First-principles data

HSE06 run on NaSbSe2 (space group #166), +1.5% isotropic strain within the (11-20) plane (remark: without LO-TO splitting) finished: highest zone-center phonon = 194 cm⁻¹
r2SCAN run on Ba2Bi3 (space group Immm) (remark: without LO-TO splitting) finished: highest zone-center phonon = 104 cm⁻¹
PBEsol run on Cd2HgSeTe2 (space group #5) (remark: without LO-TO splitting) finished: highest zone-center phonon = 184 cm⁻¹
HSE06 run on WPt3 (space group #194) (remark: without LO-TO splitting) finished: highest zone-center phonon = 199 cm⁻¹
r2SCAN run on CuInS2 (space group #160) (remark: without LO-TO splitting) finished: highest zone-center phonon = 343 cm⁻¹; vs measured: CuInS2 (I-42d): highest zone-centre phonon = 328 cm⁻¹ (infrared spectroscopy)
r2SCAN run on TiPt2Ag (space group #139) (remark: without LO-TO splitting) finished: highest zone-center phonon = 225 cm⁻¹
PBEsol run on Sr3PbO4 (space group #38), +4.5% isotropic strain within the (100) plane (remark: without LO-TO splitting) finished: highest zone-center phonon = 305 cm⁻¹
PET-OMAD-S (machine-learned potential) run on ordered PbHg0.5Zn0.5Te2 (space group #25) (remark: doubtful: it relaxed to a cell whose proportions differ from the given one's by over 8%; without LO-TO splitting) finished: highest zone-center phonon = 169 cm⁻¹
PBEsol run on orthorhombic NiGe (space group #62), uniaxial [001] strain of +2% (remark: without LO-TO splitting) finished: highest zone-center phonon = 277 cm⁻¹
SevenNet-0 (machine-learned potential) run on Pb2MgSe2Te (space group #71) (remark: without LO-TO splitting) finished: highest zone-center phonon = 177 cm⁻¹
HSE06 run on Ti4GaPb (space group #187) (remark: without LO-TO splitting) finished: highest zone-center phonon = 307 cm⁻¹
Stillinger-Weber (force field) run on ordered HgS0.25Se0.25Te0.5 (space group #121), uniaxial [110] strain of -1.2% (remark: without LO-TO splitting) finished: highest zone-center phonon = 326 cm⁻¹